[SevenNet-0 (machine-learned potential)] TaNb₂C₃ (Immm, no. 71): volume = 11 Å³/atom
[PBE+D3(BJ)] Mg₂ZnCl₆ (C2/m, no. 12): volume = 22 Å³/atom
[DFT-r2SCAN] WSnS4 (Imma): volume = 23 Å³/atom
[Stillinger-Weber (force field)] Zn3CdS4 (P-43m): volume = 21 Å³/atom
[DFT-PBE] HfSiSe (P4/nmm): volume = 19 Å³/atom; vs measured: volume 18.27 Å³/atom (diffraction)
[DFT-PBEsol] Ba₂TaSnO₆ (Fm3̄m, no. 225): volume = 15 Å³/atom
[DFT-PBE] HfGa2-type TiAl₂: volume = 16 Å³/atom; vs measured: TiAl2 (Cmmm): volume 16.09 Å³/atom (diffraction)
[DFT-r2SCAN] AlGa₅NP₂As₃ (Cm, no. 8): volume = 20 Å³/atom
[DFT-r2SCAN] TiVCo₂Si₂ (Pmn2₁, no. 31): volume = 12 Å³/atom
[rev-vdW-DF2] WSeTe (P6₃mc, no. 186): volume = 23 Å³/atom
[DFT-PBEsol] ordered TiSe₀.₅S₀.₅ (Imm2, no. 44): volume = 15 Å³/atom
[PBE+D3(BJ)] BiSb3Te6 (Pm): volume = 32 Å³/atom